Computed values

WMo2 (Fmmm), biaxially strained by -0.75% in the (001) plane; DFT (PBE) (remark: without LO-TO splitting); highest-frequency Γ mode without LO–TO splitting: 232 cm⁻¹
CuAl (P4/mmm); SevenNet-0 (machine-learned potential) (remark: doubtful: it relaxed to a cell whose proportions differ from the given one's by over 8%; without LO-TO splitting); highest-frequency Γ mode without LO–TO splitting: 254 cm⁻¹
YAg2 (I4/mmm), same cell size and shape as ScAg2; PET-OMAD-S (machine-learned potential) (remark: without LO-TO splitting); highest-frequency Γ mode without LO–TO splitting: 221 cm⁻¹
delafossite CuScO2 (R-3m); optB88-vdW (remark: without LO-TO splitting); highest-frequency Γ mode without LO–TO splitting: 678 cm⁻¹
SnF2 (Fm-3m); DFT (PBEsol) (remark: without LO-TO splitting); highest-frequency Γ mode without LO–TO splitting: 228 cm⁻¹
CoCuAl2 (P4/mmm), at 8 gigapascals; DFT (PBE) (remark: without LO-TO splitting); highest-frequency Γ mode without LO–TO splitting: 387 cm⁻¹
LaYO3 (P-3m1); DFT (PBEsol) (remark: without LO-TO splitting); highest-frequency Γ mode without LO–TO splitting: 544 cm⁻¹
ordered Ge0.75Si0.25 (P-3m1); PET-OMAD-S (machine-learned potential) (remark: without LO-TO splitting); highest-frequency Γ mode without LO–TO splitting: 388 cm⁻¹
ScCu2GaO4 (P-3m1); DFT (PBEsol) (remark: without LO-TO splitting); highest-frequency Γ mode without LO–TO splitting: 744 cm⁻¹
NbS2, isolated sheet; AM05 (remark: without LO-TO splitting); highest-frequency Γ mode without LO–TO splitting: 388 cm⁻¹
Ca2H2ClBr (P4mm), biaxially strained by -1% in the (001) plane; PBE+D3(BJ) (remark: without LO-TO splitting); highest-frequency Γ mode without LO–TO splitting: 1044 cm⁻¹
delta′-NbN (P63/mmc), biaxially strained by +0.5% in the (0001) plane; DFT (PBEsol) (remark: without LO-TO splitting); highest-frequency Γ mode without LO–TO splitting: 657 cm⁻¹
ordered AlP0.5As0.5 (R3m); DFT (PBE) (remark: without LO-TO splitting); highest-frequency Γ mode without LO–TO splitting: 408 cm⁻¹
ScTeCl, isolated sheet; DFT (PBEsol) (remark: without LO-TO splitting); highest-frequency Γ mode without LO–TO splitting: 298 cm⁻¹
berndtite (SnS2) (P-3m1), shear strain of +1.5% between the [11-20] and [1-100] directions; PBE+D3(BJ) (remark: without LO-TO splitting); highest-frequency Γ mode without LO–TO splitting: 335 cm⁻¹ [measured: unstrained SnS2 (P-3m1): highest zone-centre phonon 339 cm⁻¹ (single crystal, room-temperature far-infrared reflectivity)]
B2 AgCd; DFT (LDA) (remark: without LO-TO splitting); highest-frequency Γ mode without LO–TO splitting: 145 cm⁻¹